| Formula | Symmetry | System | Theory | Remark | Highest zone-center phonon [cm⁻¹] | experiment |
|---|---|---|---|---|---|---|
| Bi3Sb | R3m | +1.5% biaxial strain parallel to (0001), zero out-of-plane strain | PET-OMAD-S (machine-learned potential) | without LO-TO splitting | 123 | - |
| Co5PtFeMn | Pmmm | - | SevenNet-0 (machine-learned potential) | without LO-TO splitting | 214 | - |
| Nb2CGe MAX phase | - | - | DFT-PBEsol | without LO-TO splitting | 634 | - |
| BN | F-43m | +3% biaxial strain in the (111) plane, other dimensions held | DFT-PBEsol | without LO-TO splitting | 1029 | unstrained BN (zinc blende (cubic), F-43m): highest zone-centre phonon 1056 cm⁻¹ (Raman scattering) |
| SnSi3 | Fmm2 | - | DFT-PBEsol | without LO-TO splitting | 477 | - |
| Cd2SnPb2Te5 | R3m | - | PET-MAD-S 1.6 (machine-learned potential) | without LO-TO splitting | 128 | - |
| α-SnO | P4/nmm | +1% (001) biaxial strain | r2SCAN+rVV10 | without LO-TO splitting | 461 | - |
| Co4ZrSrGe4 | C2/m | - | SevenNet-l3i5 (machine-learned potential) | without LO-TO splitting | 290 | - |
| Zr2Sn3O10 | Cmmm | - | rigid-ion Morse (force field) | without LO-TO splitting | 894 | - |
| half-Heusler TiPtGe | F-43m | +1.6% biaxial strain in the (001) plane, other dimensions held | DFT-PBEsol | without LO-TO splitting | 235 | - |
| Sn5SSe2Te2 | Cm | - | PET-OMat-S (machine-learned potential) | without LO-TO splitting | 199 | - |
| wurtzite CdTe | P63mc | - | DFT-PBE | without LO-TO splitting | 135 | CdTe (F-43m): highest zone-centre phonon 141 cm⁻¹ (Raman scattering) |
| GaInPSb | P2221 | lattice fixed to that of InGaAsSb | MACE-MPA-0 (machine-learned potential) | without LO-TO splitting | 275 | - |
| Pb2GeSn | P3m1 | - | PET-MAD-S 1.6 (machine-learned potential) | without LO-TO splitting | 183 | - |
| Hf2BiKO6 | I-42m | - | DFT-PBEsol | without LO-TO splitting | 791 | - |
| SnBaO2 | Cmc21 | - | rVV10 | without LO-TO splitting | 537 | - |